DFT results

| formula | symmetry | method | remark | result | measured |
|---|---|---|---|---|---|
| GdAu6Cd | Fm-3m, no. 225 | r²SCAN | - | maximum magnetic moment on an individual atom 7.06 μB; net magnetization 0.00 T; magnitude of the spin polarisation of the Fermi-level density of states 0.0 %; energy gain of the FM state over the most stable alternative spin configuration -3 meV per magnetic atom | - |
| Ba3Fe4O8Br2 | R-3, no. 148 | PBE | - | maximum magnetic moment on an individual atom 3.17 μB; net magnetization 0.00 T; energy gain of the FM state over the most stable alternative spin configuration -649 meV per magnetic atom | - |
| MgCrSb | P4/nmm | r²SCAN+rVV10 | - | maximum magnetic moment on an individual atom 3.59 μB; net magnetization 0.00 T; magnitude of the spin polarisation of the Fermi-level density of states 0.0 %; energy gain of the FM state over the most stable alternative spin configuration -330 meV per magnetic atom | - |
| K2AgMoF6 | Fm-3m, no. 225 | r²SCAN+U | the magnetic order is undecided | maximum magnetic moment on an individual atom 1.73 μB; net magnetization 0.20 T; energy gain of the FM state over the most stable alternative spin configuration 0.0 meV per magnetic atom | - |
| Cs2NaCeI6 | Fm-3m | r²SCAN+rVV10 | the magnetic order is undecided | maximum magnetic moment on an individual atom 1.03 μB; net magnetization 0.03 T; energy gain of the FM state over the most stable alternative spin configuration 0.0 meV per magnetic atom | - |
| ThFe2P2 | I4/mmm, no. 139 | r²SCAN | - | maximum magnetic moment on an individual atom 0.91 μB; net magnetization 0.00 T; magnitude of the spin polarisation of the Fermi-level density of states 0.0 %; energy gain of the FM state over the most stable alternative spin configuration -154 meV per magnetic atom | - |
| vanadium tribromide | P6_3/mcm, no. 193 | r²SCAN+rVV10 | - | maximum magnetic moment on an individual atom 1.82 μB; net magnetization 0.00 T; energy gain of the FM state over the most stable alternative spin configuration -17 meV per magnetic atom | - |
| Rb4O15 | P1, no. 1 | r²SCAN | the magnetic order is undecided | maximum magnetic moment on an individual atom 0.26 μB; net magnetization 0.13 T; magnitude of the spin polarisation of the Fermi-level density of states 100 %; energy gain of the FM state over the most stable alternative spin configuration 1 meV per magnetic atom | - |
| Fe5O8 | C2/m, no. 12 | r²SCAN | - | maximum magnetic moment on an individual atom 3.73 μB; net magnetization 0.33 T; energy gain of the FM state over the most stable alternative spin configuration -399 meV per magnetic atom | - |
| NbMnSb | F-43m, no. 216 | PBE | - | maximum magnetic moment on an individual atom 1.39 μB; net magnetization 0.21 T; magnitude of the spin polarisation of the Fermi-level density of states 100 %; energy gain of the FM state over the most stable alternative spin configuration 86 meV per magnetic atom | - |
| InMoF4 | I4_1md, no. 109 | r²SCAN+U | - | maximum magnetic moment on an individual atom 1.65 μB; net magnetization 0.00 T; energy gain of the FM state over the most stable alternative spin configuration -25 meV per magnetic atom | - |
| EuReB4 | Cmmm, no. 65 | r²SCAN | - | maximum magnetic moment on an individual atom 6.44 μB; net magnetization 1.22 T; magnitude of the spin polarisation of the Fermi-level density of states 70 %; energy gain of the FM state over the most stable alternative spin configuration 18 meV per magnetic atom | - |
| NiMnF8 | Imm2, no. 44 | r²SCAN+U | the magnetic order is undecided | maximum magnetic moment on an individual atom 2.35 μB; net magnetization 0.32 T; energy gain of the FM state over the most stable alternative spin configuration 0.0 meV per magnetic atom | - |
| ordered Rb0.5Na0.5FeO2 | Pc, no. 7 | PBE | - | maximum magnetic moment on an individual atom 3.19 μB; net magnetization 0.00 T; energy gain of the FM state over the most stable alternative spin configuration -652 meV per magnetic atom | - |
| Ca5La2N10 | C2/m, no. 12 | r²SCAN | - | maximum magnetic moment on an individual atom 0.07 μB; net magnetization 0.02 T; magnitude of the spin polarisation of the Fermi-level density of states 12 %; energy gain of the FM state over the most stable alternative spin configuration 1 meV per magnetic atom | - |
| CrReO4 | C2/m, no. 12 | r²SCAN+U | - | maximum magnetic moment on an individual atom 2.33 μB; net magnetization 0.00 T; energy gain of the FM state over the most stable alternative spin configuration -43 meV per magnetic atom | ordered moment 1.91 μB (for Cr, 2 K, neutron powder diffraction) |
| Ce2PdIn8 | P4/mmm, no. 123 | PBE | - | maximum magnetic moment on an individual atom 0.76 μB; net magnetization 0.00 T; magnitude of the spin polarisation of the Fermi-level density of states 0.0 %; energy gain of the FM state over the most stable alternative spin configuration -2 meV per magnetic atom | - |
| KCr5Te4Se4 | C2/m, no. 12 | r²SCAN | - | maximum magnetic moment on an individual atom 3.04 μB; net magnetization 0.50 T; magnitude of the spin polarisation of the Fermi-level density of states 99 %; energy gain of the FM state over the most stable alternative spin configuration 9 meV per magnetic atom | - |
| manganic oxide | C2/c, no. 15 | r²SCAN | - | maximum magnetic moment on an individual atom 3.17 μB; net magnetization 0.00 T | Mn2O3 (Pbca): ordered moment 3.1 μB (for Mn, 2 K, neutron powder diffraction) |
| Mn6BeB2 | I4/mcm, no. 140 | r²SCAN | - | maximum magnetic moment on an individual atom 2.32 μB; net magnetization 0.00 T; magnitude of the spin polarisation of the Fermi-level density of states 0.0 %; energy gain of the FM state over the most stable alternative spin configuration -187 meV per magnetic atom | - |
| RbMnCl2F | R3m, no. 160 | r²SCAN+rVV10 | - | maximum magnetic moment on an individual atom 4.35 μB; net magnetization 0.00 T; energy gain of the FM state over the most stable alternative spin configuration -57 meV per magnetic atom | - |
| hcp Ni | P63/mmc | r²SCAN | - | maximum magnetic moment on an individual atom 0.79 μB; net magnetization 0.80 T; magnitude of the spin polarisation of the Fermi-level density of states 81 %; energy gain of the FM state over the most stable alternative spin configuration 39 meV per magnetic atom | Ni (Fm-3m): ordered moment 0.62 μB (for Ni, neutron scattering), saturation magnetisation 0.609 T (300 K) |
| monoclinic MnSb2S4 | - | r²SCAN | - | maximum magnetic moment on an individual atom 4.34 μB; net magnetization 0.00 T; energy gain of the FM state over the most stable alternative spin configuration -12 meV per magnetic atom | - |
| PrMg2PdGe | I4/mmm, no. 139 | r²SCAN | 4f moments left out | maximum magnetic moment on an individual atom 0.09 μB; net magnetization 0.02 T; magnitude of the spin polarisation of the Fermi-level density of states 13 %; energy gain of the FM state over the most stable alternative spin configuration 6 meV per magnetic atom | - |